GGA-PBEsol predicts that Pb1 Sn4 Te5 (I4/m) has a ρ_calc of 6.991 g/cc, a mean nearest-neighbour distance of 3.131 Å, a cell length a of 9.973 Å, a c lattice constant of 6.304 Å and an average Pb-site bond length (6 nearest neighbors) of 3.185 Å.
r²SCAN gives Au5 Pd1 (P4/mmm) a ρ_calc of 17.68 g/cc, a mean nearest-neighbour distance of 2.857 Å, a cell length a of 2.925 Å, a c lattice constant of 11.98 Å and an average Au-site bond length (12 nearest neighbors) of 2.901 Å.
r²SCAN predicts that Ge1 Nb2 Si2 Ta1 Ti3 (Imm2) has a ρ_calc of 7.375 g/cc, a mean nearest-neighbour distance of 2.589 Å, a cell length a of 7.104 Å, a cell parameter along the b axis of 11.86 Å and a c lattice constant of 6.834 Å.
r²SCAN gives Ba3 P4 Tl2 (C2/c) a ρ_calc of 5.603 g/cc, a mean nearest-neighbour distance of 2.819 Å, a cell length a of 14.08 Å, a cell parameter along the b axis of 11.03 Å, a c lattice constant of 7.210 Å and a lattice angle β of the conventional cell of 90.62 deg.
HSE gives Mg3 Nb2 S8 (C2/m) a ρ_calc of 2.986 g/cc, a mean nearest-neighbour distance of 2.342 Å, a cell length a of 12.62 Å, a cell parameter along the b axis of 7.519 Å, a c lattice constant of 6.426 Å and a lattice angle β of the conventional cell of 109.9 deg.
rev-vdW-DF2 gives Bi1 Mn1 Rb1 (P4/nmm) a ρ_calc of 6.015 g/cc, a mean nearest-neighbour distance of 3.105 Å, a cell length a of 4.729 Å, a c lattice constant of 8.626 Å and an average Bi-site bond length (4 nearest neighbors) of 2.840 Å. In the lab, it shows a = 4.785 Å (powder, 4.2 K, neutron diffraction).
r²SCAN gives Co1 Cu4 Ti3 (P4mm) a ρ_calc of 7.241 g/cc, a mean nearest-neighbour distance of 2.560 Å, a cell length a of 3.661 Å, a c lattice constant of 7.814 Å and an average Ti-site bond length (12 nearest neighbors) of 2.708 Å.
r²SCAN gives MoWSi2C4 (P3m1) a ρ_calc of 6.930 g/cc, a mean nearest-neighbour distance of 1.923 Å, a cell length a of 3.098 Å, a c lattice constant of 11.07 Å and an average Mo-site bond length (4 nearest neighbors) of 2.045 Å.
GGA-PBEsol gives Cs1 Fe1 Sb1 (P4/nmm) (P = 2 GPa) a ρ_calc of 6.381 g/cc, a mean nearest-neighbour distance of 2.865 Å, a shortest bond length from Cs to its first coordination sphere of 3.524 Å, a longest Cs bond length in the first coordination shell of 3.524 Å and a volumetric strain of -26.19 %.
r²SCAN gives Y3Ni2MnAl3 (P-62m) a ρ_calc of 5.112 g/cc, a mean nearest-neighbour distance of 2.731 Å, a cell length a of 6.983 Å, a c lattice constant of 4.000 Å and an average Mn-site bond length (6 nearest neighbors) of 2.633 Å.
r²SCAN predicts that Bi1 Cu2 Sn1 (P3̄m1) (P3̄m1 atomic arrangement with 25% mixed pairs) has a ρ_calc of 9.434 g/cc, a mean nearest-neighbour distance of 2.649 Å, a cell length a of 4.247 Å and a c lattice constant of 20.50 Å.
HSE06+D3 predicts that H4 Pb1 (I4̄3m) has a ρ_calc of 3.708 g/cc, a mean nearest-neighbour distance of 1.749 Å and an average Pb-site bond length (4 nearest neighbors) of 1.749 Å.
r²SCAN gives ordered Sr₀.₅Ca₀.₅Si₂O₅ (P1) a ρ_calc of 4.004 g/cc, a mean nearest-neighbour distance of 1.745 Å, a cell length a of 5.334 Å, a cell parameter along the b axis of 5.340 Å, a c lattice constant of 6.584 Å and a mean distance between the Si site and its first-shell neighbors of 1.742 Å.
r²SCAN predicts that Li1 Ni5 (Cmmm) has a ρ_calc of 7.882 g/cc, a mean nearest-neighbour distance of 2.442 Å, a cell length a of 3.489 Å, a cell parameter along the b axis of 10.47 Å, a c lattice constant of 3.465 Å and a d_min(Ni–any atom) of 2.434 Å.
HSE predicts that ordered Sn₀.₂₅Ge₀.₁₂₅Si₀.₆₂₅ (P1) has a ρ_calc of 3.930 g/cc, a mean nearest-neighbour distance of 2.434 Å, a cell length a of 8.131 Å, a cell parameter along the b axis of 8.131 Å and a c lattice constant of 8.133 Å.
GGA-PBEsol gives ordered Mg₀.₅Hg₀.₅SiAs₂ (Ama2) a ρ_calc of 5.045 g/cc, a mean nearest-neighbour distance of 2.398 Å, a cell length a of 8.249 Å, a cell parameter along the b axis of 8.306 Å and a c lattice constant of 11.16 Å.